First-principles data

Compound	Symmetry	System	Functional	Remark	ω_max(Γ) [1/cm]	observed
Hf5Au	Cmmm	-	HSE	without LO-TO splitting	155	-
RuLiZn2	P4/mmm	-	vdW-DF3-opt1	without LO-TO splitting	400	-
Mg6InAl	P4/mmm	-	GGA-PBEsol	without LO-TO splitting	256	-
Ga5AlP4Sb2	Pmm2	(001) plane strained biaxially by +1.5%	HSE	without LO-TO splitting	407	-
NiRhAl2	P3m1	-	GGA-PBEsol	without LO-TO splitting	385	-
B3PAsSb	P3m1	-	PET-MAD-S 1.6 (machine-learned potential)	without LO-TO splitting	790	-
In4GaSb5	Imm2	(001) plane strained biaxially by +1.2%	r²SCAN	without LO-TO splitting	198	-
CaAl2La	Fm-3m	-	PET-OMAD-S (machine-learned potential)	without LO-TO splitting	223	-
BaMg3O4	Cmmm	-	PET-OMAD-S (machine-learned potential)	without LO-TO splitting	563	-
NiZnAl	P4_2/mmc	-	SevenNet-0 (machine-learned potential)	without LO-TO splitting	307	-
Zn3HgS3Te	Pmm2	using the Cd3HgS3Te cell parameters	PET-MAD-S 1.6 (machine-learned potential)	without LO-TO splitting	240	-
LaAu2ZnGe2	P-3m1	-	SevenNet-0 (machine-learned potential)	doubtful: it relaxed to a cell whose proportions differ from the given one's by over 8%; without LO-TO splitting	162	-
hexagonal InGaO3	P6_3/mmc	(11-20) plane strained biaxially by -0.8%	GGA-PBEsol	without LO-TO splitting	662	-
epsilon-iron monosilicide	P2_13	ε_biax = +3% in the (001) plane, all other strains zero	PET-MAD-S 1.6 (machine-learned potential)	without LO-TO splitting	431	unstrained FeSi (cubic B20, P213): highest zone-centre phonon = 436 cm⁻¹ (Raman scattering)
Ti3Cd2	R-3m	using the Ti3Al2 cell parameters	r²SCAN	without LO-TO splitting	271	-
InGa4P2As3	R3m	(0001) plane strained biaxially by -2.4%	MACE-MPA-0 (machine-learned potential)	without LO-TO splitting	359	-